| Compound | Symmetry | Case | Theory | Computed bandgap [eV] | experiment |
|---|---|---|---|---|---|
| MnFe2Co3 | P4/mmm, tetragonal | +2.4% (110) biaxial strain | PBEsol+DMFT | 0.00 | - |
| B4PAsSb2 | Amm2, orthorhombic | - | GGA-PBEsol | 0.60 | - |
| ordered BeHg0.5Zn0.5Te2 | Cm, monoclinic | - | GGA-PBEsol | 1.00 | - |
| Cu4SnSiS6 | Cm | -3.6% biaxial strain in the (001) plane | evGW@r²SCAN | 1.09 | unstrained Cu2Sn0.5Si0.5S3 (alloy, Cc): band gap = 1.4 eV |
| VTaNbC3 | P-3m1, trigonal | - | GGA-PBEsol | 0.00 | - |
| GeSi3 | Cmcm | -2.25% biaxial strain in the (001) plane | HSE | 0.76 | - |
| HfTi2S6 | P-31m, trigonal | - | DFT-LDA | 0.17 | - |
| ordered Sn0.5Ge0.5O2 | Pmmm, orthorhombic | under uniaxial strain of +3% in the [100] direction | r²SCAN+rVV10 | 1.36 | - |
| ZrTiAs | I4/mmm, tetragonal | at 5 GPa | HSE | 0.00 | - |
| CrB-type NbB | - | +4.5% (010) biaxial strain | r²SCAN | 0.00 | unstrained NbB (B_f, Cmcm): band gap = 0 eV (a metal, no gap) |
| CaLaPd | I4mm | - | r²SCAN | 0.00 | - |
| VGeO4 | I-4, tetragonal | under uniaxial strain of -2% in the [001] direction | HSE | 2.71 | - |
| A15 V3Ga | Pm-3n | +5.4% shear strain between [110] and [001] | HISS | 0.00 | unstrained V3Ga (Pm-3n): band gap = 0 eV (a metal, no gap) |
| CrB2 | R-3m, rhombohedral | - | HSE | 0.00 | CrB2 (P6/mmm): band gap = 0 eV (a metal, no gap) |
| ZrS2 | P63mc, hexagonal | - | HSE06+D3(BJ) | 1.77 | ZrS2 (1T octahedral layered, P-3m1): band gap = 1.68 eV |
| Nb4CuGa | I422, tetragonal | - | DFT-LDA | 0.00 | - |
| ZnGa2SnN4 | Pmm2, orthorhombic | - | DFT-LDA | 0.00 | - |
| MgZnCdHgSe4 | I-4 | - | DD-RSH-CAM | 2.06 | - |
| HfZr2TiO8 | P-42m | - | r²SCAN | 3.90 | - |
| CdAs2 | I4122, tetragonal | under uniaxial strain of -1.5% in the [110] direction | DD-r²SCANH | 0.93 | unstrained CdAs2 (I4122): band gap = 1.0 eV (approximate value, crystalline) |
| VIrGa | P-62m, hexagonal | - | PBEsol+DMFT | 0.00 | - |
| Ga2AlP2As | I-4m2, tetragonal | ε_biax = -2.25% in the (001) plane, all other strains zero | GGA-PBEsol | 1.14 | - |
| AgAsF4 | P4/mmm, tetragonal | - | TPSSh | 2.42 | - |
| ZnAlAsSe | R3m, rhombohedral | - | vdW-DF3-opt2 | 1.22 | - |
| GaS | P63/mmc, hexagonal | relaxed from the NiAs structure type | HSE06+D3(BJ) | 0.00 | GaS (β): band gap = 2.5 eV (indirect) |
| Zr5CN4 | P-6m2, hexagonal | fixed Nb5CN4 cell | HSE | 0.00 | - |
| Na2AgAsS4 | I-4 | - | HSE | 2.39 | - |
| Ti4Mo4C3N | I4mm, tetragonal | - | HISS | 0.00 | - |
| BAs | R-3m | - | HSE | 0.96 | BAs (cubic (zinc blende), F-43m): band gap = 1.82 eV (single crystal, 300 K, UV-visible absorption) |
| GaAlN2 | R-3m | at 6 GPa | GGA-PBEsol | 2.15 | - |
| ordered TiRh2Si0.5Ge0.5 | Cmmm, orthorhombic | +1.5% (001) biaxial strain | HISS | 0.00 | - |
| K2Na2SnO4 | C2/m, monoclinic | fixed K2Na2PbO4 cell | GW (G0W0@r²SCAN) | 2.75 | - |